First-principles data

When the potassium barium bismuth antimonide K2Ba2BiSb [No. 115] (superlattice, 1/1 stacking) is calculated with DFT (PBEsol), the K0 is 20 GPa.
We ran PET-OMAD-S (machine-learned potential) on the tantalum gallium boride Ta3Ga2B2 [No. 71] and found that its K0 is 209 GPa.
When intermetallic Ba2MgInAl6 [No. 21] is calculated with DFT (PBEsol), the K0 is 50 GPa.
When Be3Zn2Se2Te3 [No. 160] is calculated with PET-OMat-S (machine-learned potential), the K0 is 55 GPa.
When intermetallic AgY4Ga3 [No. 123] is calculated with PET-OMat-S (machine-learned potential), the K0 is 63 GPa.
We ran PET-OMAD-S (machine-learned potential) on RuAl3 [Pm-3n] and found that its K0 is 144 GPa.
We ran DFT (PBEsol) on intermetallic LaYPt2 [No. 38] and found that its K0 is 103 GPa.
We ran PET-OMat-S (machine-learned potential) on intermetallic WFe2Ni [No. 123] and found that its K0 is 195 GPa.
We ran DFT (PBEsol) on intermetallic Ag3Cu [No. 139] and found that its K0 is 128 GPa.
We ran SevenNet-l3i5 (machine-learned potential) on BeAu2I3Br [No. 8] and found that its K0 is 7 GPa.
We ran PET-OMAD-S (machine-learned potential) on intermetallic LiVPd2 [No. 123] and found that its K0 is 99 GPa.
We ran DFT (PBEsol) on ordered Cd0.5Hg0.5O [No. 166] and found that its K0 is 90 GPa.
When the hafnium tin antimonide Hf2SnSb3 [No. 115] is calculated with PET-OMat-S (machine-learned potential), the K0 is 84 GPa.
When the zirconium platinum aluminum germanide Zr3PtAl3Ge2 [No. 189] is calculated with PET-OMat-S (machine-learned potential), the K0 is 119 GPa.
When GaB4As4Sb [No. 82] is calculated with DFT (PBEsol), the K0 is 114 GPa.
We ran DFT (PBEsol) on In2GaAlSbAs2P [Cm] and found that its K0 is 60 GPa.
We ran DFT (PBEsol) on CaF2 [Fm-3m] (started as fluorite) and found that its K0 is 87 GPa. As measured, it has a bulk modulus of 82 GPa (fluorite, Brillouin scattering).
We ran DFT (PBEsol) on intermetallic TiNbCu [No. 129] and found that its K0 is 153 GPa.
When intermetallic TiNbAl6 [No. 12] is calculated with SevenNet-l3i5 (machine-learned potential), the K0 is 121 GPa.
When Zr3HfCN3 [No. 38] is calculated with DFT (PBEsol), the K0 is 264 GPa.
When Mg2Cd3ZnSe6 [C222] is calculated with PET-OMAD-S (machine-learned potential), the K0 is 51 GPa.
When the cobalt platinum tungsten phosphide CoPtW2P4 [No. 164] is calculated with DFT (PBEsol), the K0 is 234 GPa.
When Hf2TiTe6 [R-3] is calculated with rVV10, the K0 is 30 GPa.
When intermetallic Mo2W5 [No. 166] is calculated with PET-OMAD-S (machine-learned potential), the K0 is 286 GPa.
When CaAg2SiTe4 [No. 121] is calculated with PET-OMat-S+D3(BJ) (machine-learned potential) (remark: doubtful: it relaxed to a cell whose proportions differ from the given one's by over 8%), the K0 is 37 GPa.
When the titanium nickel phosphide TiNi5P [No. 123] is calculated with HSE06 hybrid DFT, the K0 is 208 GPa.
We ran SevenNet-0 (machine-learned potential) on ordered Cd0.25Hg0.25Zn0.5O [No. 160] and found that its K0 is 101 GPa.
We ran SevenNet-l3i5 (machine-learned potential) on intermetallic YScAg [No. 107] and found that its K0 is 43 GPa.
We ran PET-OMAD-S (machine-learned potential) on intermetallic BaCa3ZnAg [No. 44] and found that its K0 is 23 GPa.
We ran DFT (PBEsol) on the cesium lead bismuth bromide CsPbBiBr6 [No. 149] and found that its K0 is 9 GPa.
We ran PET-OMat-S (machine-learned potential) on In2GaPBi2 [P3m1] and found that its K0 is 38 GPa.
When Ba2ScZrO6 [Fm-3m] is calculated with r2SCAN meta-GGA, the K0 is 142 GPa.